First-principles data

Formula & Symmetry & Theory & Remark & Average volume per atom [Å³ per atom] & experiment \\
\hline
Hf$_2$CuGe$_2$ & C2/m, monoclinic & PBEsol & - & 16 & - \\
MnRu3Ir2 & P2/m & PBEsol & - & 13 & - \\
FeNi4Al3 & Cmmm & EAM (force field) & not the ground state & 13 & - \\
Ga$_8$Al$_2$AsPSb$_8$ & Cm, monoclinic & PBEsol & - & 27 & - \\
La$_6$Pt$_4$CuAuIn$_6$ & P-62m, hexagonal & HSE06 & - & 24 & - \\
Ru$_2$Al$_3$ & I4/mmm, tetragonal & PET-MAD-S 1.6 (machine-learned potential) & - & 14 & - \\
BaSrSeTe & R3m, rhombohedral & r2SCAN & - & 37 & - \\
Ca$_2$La$_2$Pd$_2$CuAg & Cm, monoclinic & PBEsol & - & 24 & - \\
Ru$_2$CuAl & P4/mmm, tetragonal & PBEsol & - & 13 & - \\
V10Mo & C2/m & r2SCAN & - & 13 & - \\
Zr$_2$TiSe$_6$ & P-31m, trigonal & rVV10 & - & 25 & - \\
Ag$_2$O$_3$ & Fdd2, orthorhombic & r2SCAN & - & 12 & volume 12.36 Å³/atom (diffraction) \\